Simulation summary

PBEsol+DMFT gives CaMoAsO6 (space group P312, no. 149) (same cell size and shape as BaMoAsO6) a max. long-lived d moment (PM state) of 0.551 Bohr magnetons, a largest instantaneous d-shell magnetic moment of 1.620 Bohr magnetons and a mass enhancement m*/m of 1.815.
PET-OMAD-S (machine-learned potential) gives SrMgCu2Hg2 (space group P-3m1) an elastic modulus C44 of 19.00 GPa, an isotropic Poisson ratio (VRH) of 0.329, a polycrystalline P-wave velocity of 3.179 km s⁻¹, an isotropic aggregate VS of 1.604 km s⁻¹ and an elastic Debye temperature θD of 194.3 K.
DFT-HSE06 predicts that ScGaZnO4 (space group R3m, no. 160) (same cell size and shape as InGaZnO4) has a theoretical band gap of 4.04 eV.
DFT-HSE06 predicts that Ba3Pd3Zn3GaSi2 (space group Cm, no. 8) (remark: doubtful) has a BaPdZnGa–BaPdZnSi mixing energy (R3m endmembers as reference) of 2.041 meV/atom.
DFT-PBEsol predicts that Mn2CoRu3Sn2 (space group Fmmm, no. 69) has a cell volume per atom of 14.3 Å^3/atom.
DFT-PBEsol predicts that Sc2PSe (space group P4/mmm) has a bulk modulus B of 100 GPa.
DFT-HSE06 predicts that Ti3MoIr2 (space group Cmmm, no. 65) has a near-Fermi-level density of states (DOS, window half-width ≈ 0.2 eV) of 0.191 states/eV per atom, a Hill-averaged shear modulus GH of 125.9 GPa, an aggregate Young's modulus Y (VRH) of 321.0 GPa, an isotropic Poisson ratio (VRH) of 0.275, a polycrystalline P-wave velocity of 5.898 km s⁻¹ and an isotropic aggregate VS of 3.287 km s⁻¹.
Experimentally, SO2 (Aea2) at ambient pressure has a volume of 18.45 Å³/atom (143 K, diffraction). BEEF-vdW gives SO2 (space group Aea2, no. 41) (external pressure of 1 GPa) a cell volume per atom of 18.8 Å^3/atom.